{"formula": "matlockite PbFCl", "case": "-3% biaxial strain in the (001) plane", "xc": "HSE06@PBE", "computed VBM–CBM gap [eV]": 4.33, "observed": "unstrained PbFCl (P4/nmm): band gap 5.2 eV (single crystal, reflection spectroscopy)"}
{"formula": "TaW2Mo2", "sg": "C2/m", "case": "+1.6% biaxial strain in the (001) plane, other dimensions held", "xc": "PBEsol", "computed VBM–CBM gap [eV]": 0.00}
{"formula": "NaBiF4 (sodium bismuth tetrafluoride)", "sg": "R-3m", "xc": "HSE06@PBE", "computed VBM–CBM gap [eV]": 6.00}
{"formula": "H2Mg2SiO5", "sg": "Imm2", "case": "+2% biaxial strain in the (001) plane", "xc": "HSE06@PBE", "computed VBM–CBM gap [eV]": 6.15}
{"formula": "diamond (carbon)", "case": "-0.5% biaxial strain in the (001) plane", "xc": "HSE06+D4", "computed VBM–CBM gap [eV]": 5.21, "observed": "unstrained C (diamond, Fd-3m): band gap 5.5 eV (298 K)"}
{"formula": "ordered Cd0.25Hg0.25Zn0.5S", "sg": "P3m1", "xc": "HSE06@PBE", "computed VBM–CBM gap [eV]": 1.56}
{"formula": "M-type yttrium orthotantalate", "xc": "r2SCAN+rVV10", "computed VBM–CBM gap [eV]": 4.59, "observed": "optical gap 5.0 eV (single crystal, absorption edge from Tauc plots of polarized transmittance)"}
{"formula": "Ta4Nb3C7", "sg": "R-3m", "case": "+3% biaxial strain in the (0001) plane", "xc": "PBE", "computed VBM–CBM gap [eV]": 0.00}
{"formula": "tetragonal CsAuBr3 perovskite", "sg": "I4/mmm", "xc": "LDA", "computed VBM–CBM gap [eV]": 0.00, "observed": "optical gap 1.6 eV (distorted perovskite, optical reflectivity)"}
{"formula": "ordered W0.5Mo0.5Se0.75S0.25Te", "case": "isolated sheet", "xc": "HSE06@PBE", "computed VBM–CBM gap [eV]": 1.74}
{"formula": "PbCdBr4", "case": "isolated sheet, -0.5% biaxial strain in its plane", "xc": "HSE06", "computed VBM–CBM gap [eV]": 4.03}
{"formula": "ordered K0.5Na0.5HTe", "sg": "Pm", "case": "+2.4% uniaxial strain along [010]", "xc": "GW (G₀W₀@PBE)", "computed VBM–CBM gap [eV]": 3.74}
{"formula": "LiBiO3", "sg": "C2/c", "case": "on the lattice of LiNbO3", "xc": "mBJ", "computed VBM–CBM gap [eV]": 2.71, "observed": "unstrained LiBiO3 (Pccn): optical gap 1.8 eV (diffuse reflectance)"}
{"formula": "GeSc2Se2Te2", "sg": "I-4m2", "xc": "r2SCAN", "computed VBM–CBM gap [eV]": 0.34}
{"formula": "K3LaBr6", "sg": "Fm-3m", "xc": "HSE06@PBE", "computed VBM–CBM gap [eV]": 4.85}
{"formula": "CrMoN2", "sg": "Pmm2", "xc": "PBEsol", "computed VBM–CBM gap [eV]": 0.00}